DFT results

Within GGA-PBEsol, tetragonal Pt-Ni-In compound PtNi₂In [I4̄m2] is found to have a volume of 14 Å³ per atom. cubic tellurium [Pm3̄m] (at 6 GPa) was studied in PET-OMAD-S (machine-learned potential), where its volume equals 28 Å³ per atom. Experimentally, Te (P3121) at ambient pressure has a volume of 34.00 Å³/atom (diffraction). Within GGA-PBEsol, tetragonal Ag-Cu-Zn compound AgCu₃Zn₄ [P4/mmm] is found to have a volume of 13 Å³ per atom. Within GGA-PBEsol, monoclinic Ni-Ag-Cu-Sn compound NiAg₂CuSn₄ [C2/m] is found to have a volume of 20 Å³ per atom.